First-principles data

formula & space group & system & observed & functional & calculated band gap [eV] \\
\hline
Mg$_{2}$Pd$_{5}$Al (100) surface & Pbam, no. 55 & 5.4 Å thick layer & - & HSE06 & 0.0 \\
Mn4CoAl5 & P4/mmm & (110) surface, 5.8 Å film & - & r²SCAN & 0.0 \\
K$_{3}$Na$_{3}$Cd$_{3}$SnPb$_{2}$S$_{12}$ & C2, no. 5 & - & - & HSE06 & 2.4 \\
SrNi$_{2}$P$_{2}$ (100) surface & I4/mmm, no. 139 & 3.9 Å thick layer & bulk SrNi2P2 (Immm): band gap = 0 eV (a metal, no gap) & PBEsol & 0.0 \\
TaAlSi & - & (0001) surface slab, thickness ≈ 11 Å, In substituted for the outermost Al & - & HSE06 & 0.0 \\
MgLaSn & I4/mmm & (100) surface, 6.8 Å film & - & HSE06 & 0.0 \\
CuCd$_{2}$AlSe$_{4}$ & I$\bar{4}$, no. 82 & - & - & HSE06 & 1.6 \\
Mo$_{2}$Al (10$\bar{1}$1) surface & P$\bar{3}$m1, no. 164 & 4.4 Å thick layer & - & HSE12s & 0.0 \\